Computed values

Within TPSS, TiSnS$_4$ in P$\bar{3}$m1 (biaxially strained by +1.6% in the (0001) plane) (remark: doubtful: the gap is so narrow that the bands may be inverted) is found to have a hole mass (harmonic mean over directions) of 0.630 m_e.

spinel MgY$_2$S$_4$ was studied in GGA-PBEsol, where its static dielectric constant equals 13.1.

VHfCN in I$\bar{4}$m2 was studied in MS2, where its theoretical band gap equals 0.00 eV.

GaAg2Tb in Fm-3m (-1.6% [001] uniaxial strain) was studied in GGA-PBEsol, where its density of states within about 0.2 eV of the Fermi level equals 1.987 states/eV per atom, its mean Fermi velocity equals 1.304 10⁵ m/s, its spin polarisation near the Fermi level equals -82.50 %, its largest spin moment on one atom equals 5.760 μB, its energy relative to the unstrained cell equals 0.434 meV/atom and its uniaxial stress, positive in tension equals -0.437 GPa.

AuCoAs in P$\bar{6}$2m (external pressure of 5 GPa) was studied in r²SCAN, where its density of states within about 0.2 eV of the Fermi level equals 0.562 states/eV per atom, its spin polarisation near the Fermi level equals -26.31 % and its largest spin moment on one atom equals 1.639 μB.

Within GGA-PBE, Be in P6$_3$/mmc (+1.6% equibiaxial strain in (0001), other strain components zero) is found to have a density of states within about 0.2 eV of the Fermi level of 0.069 states/eV per atom.

SnGe3Se4 in Pm was studied in LDA, where its volume equals 22.8 Å³/atom.

Within SCAN, WMoO6 in C2/m (remark: doubtful: it includes the strain energy of another functional's geometry) is found to have an energy relative to the Cmm2 (form 1) structure of 65.51 meV/atom.

CdCr$_2$S$_4$ thiospinel (spin-restricted) was studied in vdW-DF-cx, where its energy relative to the ferromagnetic start equals 1218 meV per Cr atom.

LiFeS$_2$O$_8$ in C2/m (biaxially strained by +1.5% in the (100) plane) was studied in mBJ, where its largest spin moment on one atom equals 4.241 μB. As measured, unstrained LiFeS2O8 (P21/c) has an ordered moment of 4.33 μB (for Fe, 1.85 K, neutron powder diffraction).

Within PET-OMAD-S (machine-learned potential), Al4PN3 in P-43m is found to have a shear modulus (Hill average) of 72.54 GPa, a Young's modulus (Hill average) of 188.7 GPa, an elastic constant C11 of 217.6 GPa, an elastic constant C12 of 127.6 GPa, an elastic constant C44 of 99.89 GPa and a Poisson's ratio (Hill average) of 0.300.

Within GGA-PBE, CuGe$_2$ in I4/mmm is found to have a density of states within about 0.2 eV of the Fermi level of 0.402 states/eV per atom and a mean Fermi velocity of 9.596 10⁵ m/s.

Ga$_2$AlAs$_2$Sb in Imm2 was studied in GGA-PBEsol, where its lattice constant a equals 4.122 Å, its lattice constant b equals 4.122 Å, its lattice constant c equals 17.43 Å, its density equals 4.912 g/cm³ and its mean distance to the nearest neighbour equals 2.499 Å.

NbNiAl$_2$ in I$\bar{4}$m2 (under uniaxial strain of +2% in the [100] direction, other dimensions fixed) was studied in revTPSS, where its density of states within about 0.2 eV of the Fermi level equals 0.857 states/eV per atom, its mean Fermi velocity equals 2.886 10⁵ m/s, its energy relative to the unstrained cell equals 3.289 meV/atom and its uniaxial stress, positive in tension equals 3.731 GPa.

Within BLYP, AuAlSeTe in P3m1 (external pressure of 2 GPa) is found to have a theoretical band gap of 0.00 eV.

the barium cobalt molybdenum oxide Ba2CoMoO6 in No. 123 was studied in GGA-PBEsol, where its density equals 6.750 g/cm³, its mean distance to the nearest neighbour equals 2.097 Å, its lattice constant a equals 3.956 Å, its lattice constant c equals 8.261 Å and its mean distance from the Co site to its 6 nearest neighbours equals 2.069 Å.